Simulation summary

GGA-PBEsol run on ordered Mg0.5Zn0.5Se (No. 166), +3.38% shear deformation between [11-20] and [0001] (remark: without LO-TO splitting) finished: top zone-centre optical mode = 270 cm^-1
PET-OMAD-S (machine-learned potential) run on BeMgZnTe3 (No. 156) (remark: without LO-TO splitting) finished: top zone-centre optical mode = 466 cm^-1
DFT-LDA run on In4P3Sb (P-43m) (remark: without LO-TO splitting) finished: top zone-centre optical mode = 305 cm^-1
PET-OMAD-S (machine-learned potential) run on SrAuSb (No. 194) (remark: without LO-TO splitting) finished: top zone-centre optical mode = 156 cm^-1
PET-OMAD-S (machine-learned potential) run on ordered Ti0.5Hf0.5C (No. 123) (remark: without LO-TO splitting) finished: top zone-centre optical mode = 646 cm^-1
GGA-PBEsol run on zincite (zinc oxide) (remark: without LO-TO splitting) finished: top zone-centre optical mode = 532 cm^-1; vs expt.: highest zone-centre phonon = 551.7 cm⁻¹ (single crystal, 10 K, inelastic neutron scattering)
GGA-PBEsol run on TiRuNiAl (No. 99) (remark: without LO-TO splitting) finished: top zone-centre optical mode = 411 cm^-1
GGA-PBEsol run on In2BP2As (I-4m2) (remark: without LO-TO splitting) finished: top zone-centre optical mode = 575 cm^-1
PET-OMAD-S (machine-learned potential) run on InBNAs (No. 160), same cell size and shape as InBNP (remark: without LO-TO splitting) finished: top zone-centre optical mode = 1009 cm^-1
GGA-PBEsol run on TiCuCoAl (No. 99) (remark: without LO-TO splitting) finished: top zone-centre optical mode = 324 cm^-1
PET-MAD-S 1.6 (machine-learned potential) run on GaScAl2N4 (No. 166) (remark: without LO-TO splitting) finished: top zone-centre optical mode = 798 cm^-1
GGA-PBEsol run on OsO2 (osmium dioxide) (No. 136), (001) biaxial strain, ε = +3% (remark: without LO-TO splitting) finished: top zone-centre optical mode = 635 cm^-1; vs expt.: unstrained OsO2 (rutile, P42/mnm): highest zone-centre phonon = 727 cm⁻¹ (B2g, highest of Raman-active modes only, Raman scattering)